First-principles data

rock-salt erbium bismuthide, (100) face by DFT (r2SCAN) → vacuum work function 4.0 eV
Ti$_2$ZrGe (Cmcm, #63), (131) face by DFT (r2SCAN) → vacuum work function 4.3 eV
CdI2-type titanium ditelluride, (0001) face by vdW-DF3-opt2 → vacuum work function 5.1 eV; vs experiment: TiTe2 (1T-CdI2 type, P-3m1): work function 5.5 eV ((001) face, very-low-energy electron diffraction)
Zr$_3$Te$_2$ (I4/mmm, #139), (001) face by rev-vdW-DF2 → vacuum work function 4.3 eV
1T-tantalum ditelluride (P$\bar{3}$m1, #164), (0001) face by r2SCAN+D4 → vacuum work function 4.5 eV
Ga$_2$CoCr (Fm$\bar{3}$m, #225), (211) face by DFT (r2SCAN) → vacuum work function 4.4 eV
TaZrS$_4$ (P2/m, #10), (001) face by r2SCAN+D4 → vacuum work function 5.3 eV
Ti5Ru6Al (Immm), (120) surface by DFT (r2SCAN) → vacuum work function 3.9 eV
GaTaRh$_2$ (I4/mmm, #139), (110) face by DFT (r2SCAN) → vacuum work function 4.3 eV
CoLa$_2$ (C2/m, #12), (40$\bar{1}$) face, no spin by r2SCAN+rVV10 → vacuum work function 2.5 eV
CaPdCu (Imma), (100) surface by DFT (r2SCAN) → vacuum work function 3.5 eV
mu-Nb6Fe7 (R-3m), (10-14) surface by DFT (r2SCAN) → vacuum work function 3.9 eV
Au$_3$Zr$_2$ (P4/nmm, #129), (112) face by r2SCAN+rVV10 → vacuum work function 3.9 eV
tetragonal Pt$_2$LaGe$_2$, (101) face by r2SCAN+rVV10 → vacuum work function 3.2 eV
Sc$_6$Te$_2$Se (Pnma, #62), (100) face by r2SCAN+rVV10 → vacuum work function 3.8 eV
Ga$_2$FeMn (P4/mmm, #123), (221) face by DFT (r2SCAN) → vacuum work function 4.3 eV
CeMoN2 (Pnma), (012) surface by DFT (r2SCAN) → vacuum work function 3.0 eV
ZnIr$_2$Ta (I4/mmm, #139), (114) face by DFT (r2SCAN) → vacuum work function 4.3 eV
PdNbGe (Pnma, #62), (210) face by r2SCAN+rVV10 → vacuum work function 4.7 eV
OsHf$_5$Sb$_2$ (I4/mcm, #140), (100) face by DFT (r2SCAN) → vacuum work function 4.1 eV
ZrSrP$_2$ (R$\bar{3}$m, #166), (10$\bar{1}$4) face by DFT (r2SCAN) → vacuum work function 3.8 eV
Er2RhAl4Ge2 (I4/mmm), (001) facet by DFT (r2SCAN) → vacuum work function 2.8 eV
Pt$_3$Er$_5$ (P6$_3$/mcm, #193), (0001) face by DFT (r2SCAN) → vacuum work function 3.0 eV
Ga$_2$CuBa$_3$ (C2/c, #15), (111) face by DFT (r2SCAN) → vacuum work function 1.8 eV
NbTa$_5$C$_4$ (C2/m, #12), (001) face by DFT (PBEsol) → vacuum work function 3.6 eV
Sc2Ni2Sn (P4/mbm), (201) surface, no spin by DFT (r2SCAN) → vacuum work function 3.8 eV
Ag$_2$Lu (I4/mmm, #139), (110) face by DFT (r2SCAN) → vacuum work function 3.9 eV
TiNiTe$_2$ (Pmna, #53), (010) face, no spin by r2SCAN+rVV10 → vacuum work function 4.8 eV
Sc$_6$CN$_2$ (C2/m, #12), (20$\bar{1}$) face by DFT (r2SCAN) → vacuum work function 4.4 eV
K2NiF4-type distrontium ruthenate, (001) face by DFT (r2SCAN) → vacuum work function 2.4 eV
Hf2ZrC2 (C2/m), (131) surface by DFT (r2SCAN) → vacuum work function 3.5 eV
PdRhNb$_6$ (Pm$\bar{3}$, #200), (312) face by DFT (r2SCAN) → vacuum work function 3.9 eV